First-principles data

* rhombohedral SrSc$_2$B$_2$O$_7$ (No. 155): PBEsol calculated band gap 4.52 eV
* beta-LiAsSe$_2$: HSE06@PBE calculated band gap 1.11 eV [expt.: band gap = 1.11 eV (powder)]
* orthorhombic Ga$_3$As$_2$Sb (No. 44), under biaxial strain of -3% in the (100) plane: PBEsol calculated band gap 0.25 eV
* orthorhombic La$_2$Ag$_3$Cu$_3$Al$_4$ (No. 38): PBE calculated band gap 0.00 eV
* cubic MgO (magnesium monoxide) (No. 216): rSCAN calculated band gap 4.34 eV [expt.: MgO (magnesia, Fm-3m): band gap = 7.8 eV]
* MgZn2Te3 (Imm2): HSE06@PBE calculated band gap 2.44 eV
* anatase hafnium(IV) oxide (No. 141), under biaxial strain of -0.5% in the (001) plane: HSE06@PBE calculated band gap 6.36 eV [expt.: unstrained HfO2 (phase not stated): band gap = 5.5 eV]
* CoZnTe2 (P-4m2), +3% biaxial strain in the (001) plane: B3LYP calculated band gap 2.33 eV
* rhombohedral Bi$_2$TeO$_6$ (No. 148): PBEsol calculated band gap 2.66 eV
* GeTe (germanium(II) telluride), freestanding sheet: WC calculated band gap 0.66 eV
* Ge2SbAsTe5 (P3m1), -0.5% biaxial strain in the (0001) plane: PBE0@PBE (remark: doubtful: the step to a band edge, which was taken from another method's bands, may not hold here) calculated band gap 0.86 eV
* LuYSc2O6 (R32): r2SCAN calculated band gap 4.20 eV
* hexagonal PdO (palladous oxide) (No. 186): TPSS calculated band gap 0.00 eV [expt.: PdO (P42/mmc): band gap = 1.0 eV]
* monoclinic Pb$_3$Hf$_2$SnO$_9$ (No. 6), in the unit cell of Pb$_3$Ti$_2$SnO$_9$: PBEsol calculated band gap 2.58 eV
* hexagonal BBr$_3$ (boron(III) bromide) (No. 176): r2SCAN (remark: doubtful) calculated band gap 0.26 eV
* tetragonal PbSi$_5$N$_8$ (No. 82): PBE+D3(BJ) calculated band gap 2.13 eV